DFT results

crystal; symmetry; system; method; remark; result; measured
anatase (TiO2); -; +3% biaxial strain in the (110) plane; PET-MAD-S 1.6 (machine-learned potential); -; "strain energy per atom 13.00 meV/atom; direction-averaged in-plane stress σip (positive for tension) 6.100 GPa"; -
TiNbMoAl; F-43m; on the lattice of TiNbMoRu; DFT (LDA); -; computed band gap Eg 0.00 eV; -
3R-YCuO2; -; -; DFT-PBEsol; -; computed band gap Eg 2.61 eV; YCuO2 (phase not stated): optical gap 3.5 eV
trigonal GaAl2N3; P3m1; -3% biaxial strain in the (0001) plane, other dimensions held; DFT-PBEsol; -; "average distance from each atom to its closest neighbor 1.867 Å; minimum first-shell distance around Al 1.861 Å; distance from Al to its farthest first-shell neighbor 1.873 Å"; -
tetragonal Sr2ZnN2; I4/mmm; +2.25% biaxial strain in the (001) plane; PET-MAD-S 1.6 (machine-learned potential); -; V/N 19.6 Å^3/atom; unstrained Sr2ZnN2 (I4/mmm): volume 19.24 Å³/atom (diffraction)
trigonal BeCdSSe; P3m1; -1.5% biaxial strain in the (0001) plane; DFT-PBEsol; -; "a-axis length 3.740 Å; unit cell dimension c 6.632 Å; crystallographic density Dx 4.804 g/cm^3; average distance from each atom to its closest neighbor 2.275 Å; minimum first-shell distance around Se 2.192 Å; distance from Se to its farthest first-shell neighbor 2.192 Å"; -
tetragonal PbTiO3; P4mm; -; DFT-PBEsol; -; "softest optical mode frequency at q = 0 (negative if unstable) 92.66 1/cm; average lattice thermal conductivity at 300 K 4.719 W/(m K); lattice thermal conductivity perpendicular to the c axis at 300 K 5.535 W/(m K); c-axis lattice thermal conductivity at 300 K 3.087 W/(m K); lattice thermal conductivity (κxx + κyy + κzz)/3 at 300 K with one isotope per element 4.728 W/(m K)"; thermal conductivity 2 W/(m K) (single crystal)
zinc-blende Si0.5Ge0.5; -; -1.6% biaxial strain in the (001) plane; DFT-r2SCAN; -; V/N 21.0 Å^3/atom; -
zinc-blende BP; F-43m; +0.75% uniaxial strain along [111]; PBE+D3(BJ); -; V/N 11.5 Å^3/atom; unstrained BP (F-43m): volume 11.77 Å³/atom (diffraction)
hexagonal TaB2; -; +1.8% shear strain between [1-100] and [0001]; DFT-r2SCAN; -; "softest optical mode frequency at q = 0 (negative if unstable) 404.3 1/cm; λep 1.129; electron mean free path at 300 K 5.531 nm"; -
trigonal TaTiMo; P3m1; -; DFT-PBEsol; -; "stiffness matrix element C33 263.0 GPa; stiffness matrix element C44 84.65 GPa; free-carrier plasma energy averaged over all directions 5.044 eV; Drude ħω_p (ab-plane component) 4.515 eV; intraband plasma frequency ωp (E ∥ c) 5.964 eV; ρ0λ averaged over transport directions 7.925 10⁻¹⁶ Ω m²"; -
trigonal NiGa2; P-3m1; on the lattice of NiAl2; RPBE; -; electronic DOS in a window of about ±0.2 eV centered on the Fermi energy 0.431 states/eV per atom; -
tetragonal Ga2AlSbAs2; I-4m2; -; DFT-PBEsol; doubtful: the gap is so narrow that the bands may be inverted; effective mass of electrons 0.03 m₀; -
cubic AuIn2; Fm-3m; +2% uniaxial strain along [110]; DFT-PBEsol; -; V/N 23.4 Å^3/atom; unstrained AuIn2 (Fm-3m): volume 22.91 Å³/atom (diffraction)
cubic ordered CaTe0.25S0.75; Pm-3m; -; SCAN; -; effective mass of electrons 0.40 m₀; -
rutile-type SiO2; -; at 4 GPa; DFT-r2SCAN; -; hole effective mass (harmonic mean over directions) 1.221 m₀; -